Calculated properties

Experimentally, LuPO4 (I41/amd) has a volume of 11.45 Å³/atom (diffraction). PET-MAD-S 1.6+D3(BJ) (machine-learned potential) predicts that zircon-type lutetium phosphate in I4_1/amd, no. 141 has a volume per atom of 11.3 Å³/atom.
BLYP predicts that cubic WScBaNaO6 in F-43m, no. 216 has a volume per atom of 13.8 Å³/atom.
r²SCAN gives CdGaAsSe in R3m a volume per atom of 25.5 Å³/atom.
HSE predicts that HfWTi2C4 in R3m has a volume per atom of 10.6 Å³/atom.